Q: What does r²SCAN give for AgCu2Zn3 in P4/mmm, no. 123?
A: The DOS within ~0.4 eV of E_F is 0.219 states/eV per atom.

Q: What does rVV10 give for an ultrathin sheet of In2S3 in Cm, no. 8 (1-layer)?
A: The hole effective mass (harmonic mean over directions) is 0.813 m0.

Q: What does HSE06 give for Co2ZnAl3 in P4/mmm?
A: The calculated bandgap is 0.0 eV.

Task: estimate the LDA result for the (010) surface of CdHg4S5 in Cm (4.2 Å film) (remark: doubtful: it includes the strain energy of another functional's geometry).
Answer: surface formation energy 0.4 J m-2

Q: What does PBEsol give for ordered Mo0.5W0.5O3 in P4mm, no. 99 (remark: doubtful: the cell and its end members may not have kept one structure)?
A: The mixing energy relative to WO3 and MoO3 in the P4/nmm structure is 3.287 meV atom⁻¹.

Q: What does SevenNet-0 (machine-learned potential) give for AgZnGaS3 in Cm, no. 8?
A: The formation energy per atom is -0.6 eV/atom.

Q: What does LAK give for TaIr in Pmma, no. 51 (remark: doubtful: it includes the strain energy of another functional's geometry)?
A: The formation energy per atom is -0.7 eV/atom.

In experiments on RuSi (P213), the band gap is 0.26 eV (electrical transport).
Q: What does N12 give for B20 RuSi?
A: The calculated widest gap in the density of states around E_F is 0.240 eV and the calculated energy gap between occupied and unoccupied states is 0.240 eV.

Q: What does HISS give for the point defect Cr_Mn in a sheet of CaMnCl4 (on 1 of 6 sublattice sites)?
A: The CBM depth below vacuum is 3.0 eV.

Q: What does r2SCAN+rVV10 give for a neutral B-on-Ni antisite in HfNi2B2 in I4/mmm (25-atom cell, from the pure elements)?
A: The E_form is 1.2 eV.

Q: What does PBEsol give for Cd3Zn5Se4Te4 in R3m, no. 160?
A: The elastic stiffness constant C33 is 94.21 GPa, the elastic stiffness constant C44 is 17.12 GPa and the Hill-averaged Poisson ratio is 0.330.

Q: What does vdW-DF2 give for CuSiO3 in Pmma, no. 51 (remark: not the ground state)?
A: The largest on-site spin moment is 0.619 μB.

Q: What does r2SCAN+SOC give for the point defect Mo_V in VCrB2 in Amm2, no. 38 (on 1 of 7 sublattice sites)?
A: The energy of substitution is 1.1 eV.

Task: estimate the HSE06 result for the (10-10) face of MgCN2 in R-3m, no. 166 (5.6 Å thin film) (remark: doubtful: the cells may differ in a second way, such as a distortion that only some of them made, so their differences needn't come from the stated change).
Answer: calculated minimum vertical band gap 2.607 eV

Task: estimate the TASK result for Ni substituting for N in pyrite-type GeN2 in Pa-3 (1 in 16).
Answer: calculated widest gap in the density of states around E_F 0.694 eV and calculated energy gap between occupied and unoccupied states 0.694 eV

Task: estimate the LDA result for the (11-20) face of ZrCo2P2 in P-3m1, no. 164 (7.3 Å thin film).
Answer: DOS within ~0.2 eV of E_F 0.948 states/eV per atom

Task: estimate the r²SCAN result for the point defect In_Tl (site 1 of 2) in CsRbTl2I4 in P2/m, no. 10 (on 1 of 8 sublattice sites).
Answer: energy of substitution 0.5 eV

Q: What does SCAN+rVV10 give for a neutral Ga interstitial in ScGa3Al2N6 in R3 (48-atom cell)?
A: The M_tot per cell is 0.925 μB and the largest on-site spin moment is 0.193 μB.

Q: What does PBEsol+DMFT give for the neutral point defect O_i in SrMnAsO6 in P312, no. 149 (27-atom simulation cell)?
A: The largest long-lived d-shell local moment in the paramagnetic state is 2.882 μB and the maximum instantaneous local moment of a d shell is 3.118 μB.

Q: What does HSE06 give for PuZnPd in Imma, no. 74?
A: The calculated bandgap is 0.0 eV.

Q: What does r²SCAN give for the (100) face of FrCdP in P4/nmm, no. 129 (11.2 Å thin film)?
A: The surface formation energy is 0.4 J m-2.

Q: What does r2SCAN+D4 give for the neutral point defect H_i in MgCd2HgS4 in Pm, no. 6 (32-atom simulation cell)?
A: The calculated widest gap in the density of states around E_F is 1.413 eV and the calculated energy gap between occupied and unoccupied states is 0.000 eV.

Q: What does HSE06 give for the (11-20) face of Li2TiN2 in P-3m1, no. 164 (9.1 Å thin film)?
A: The CBM depth below vacuum is 1.7 eV.

Task: estimate the PBEsol result for the (110) face of Hf3CuC in Cmcm, no. 63 (6.3 Å thin film).
Answer: surface formation energy 2.5 J m-2